Crystal  Space group  Case  observed  Theory  Remark  Magnetic moment [μB per atom]
orthorhombic SnMnCu2  Cmcm  biaxially strained by -1.5% in the (100) plane  unstrained SnMnCu2 (Fm-3m): saturation moment per atom = 1.02 μB (printed as average moment per Mn atom)  WC  -  0.88
orthorhombic CrV3O8  Immm  -  -  LDA  -  0.41
trigonal NbMnP2  P-3m1  using the MnVP2 cell parameters  -  WC  -  0.28
cubic WMnSrBaO6  F-43m  -  -  PBE+U  -  0.50
tetragonal CrNb2O6  P42/mnm  -  -  r²SCAN  -  0.45
monoclinic PtVSe2Te2  P2/m  -  -  PBE+D3(BJ)  -  0.24
orthorhombic Cr3LiO8  Pnnm  +1% [001] uniaxial strain  -  r²SCAN  not the ground state  0.25
orthorhombic CeSi  Pnma  -1% [010] uniaxial strain  unstrained CeSi (orthorhombic FeB-type, Pnma): saturation moment per atom = 0.875 μB (single crystal)  PBE  -  0.41
rhombohedral RuLaBa2O6  R-3  -  -  RPBE  not the ground state  0.30
cubic AlFe2Mo  Fm-3m  -  -  PBE  not the ground state  0.20
tetragonal AlZnCuMn  P4mm  -  -  MS2  -  0.63
tetragonal MnGa  P4/mmm  using the NiMn cell parameters  -  LDA  -  0.00
VCo2  P-3m1  -  -  RPBE  -  0.53
trigonal Mn3CdSe4  P3m1  -  -  optB86b-vdW+U  -  1.88
cubic RuCaO3  Pm-3m  using the SrRuO3 cell parameters  -  r²SCAN  -  0.42
rhombohedral MnCoLuO4  R3m  biaxially strained by -1.5% in the (0001) plane  -  WC  -  0.97
orthorhombic MoVO5  Amm2  -  -  vdW-DF-C09  -  0.08
trigonal V4SeTe7  P3m1  using the Mo4SeTe7 cell parameters  -  LDA  -  0.16
orthorhombic NiFe5  Cmmm  under an applied pressure of 7.5 GPa  -  SCAN  -  2.35
rhombohedral V2In3As3  R32  -  -  LDA  -  0.54
Co2GeSi  P21/m  -  -  optB86b-vdW  -  0.05
trigonal CrZr2Ta3N6  P3m1  -  -  revPBE  -  0.20
HfVS2Se2  -  sheet  -  HSE06  -  0.20
tetragonal Mg2Co3Fe3C2  P4mm  +1% [110] uniaxial strain  -  LDA  -  0.49
TiGaCl6  R3  -  -  PBE0  -  0.12
cubic ScNi  Pm-3m  using the NiTi cell parameters  -  r²SCAN  -  0.00
rhombohedral PdNi  R-3m  under an applied pressure of 3 GPa  -  LDA (VWN)  -  0.51
rhombohedral AlInCo4Mn2  R-3m  -  -  WC  -  1.04
tetragonal AuIr6Fe  P4/mmm  -  -  PBE  -  0.38
tetragonal Ni6PtFe  P4/mmm  +3% [100] uniaxial strain  -  PBE  -  0.85
trigonal TiSiCSn  P3m1  -  -  PBE  -  0.06
antiperovskite Mn4N  Pm-3m  -  saturation moment per atom = 0.22 μB  r²SCAN  -  2.83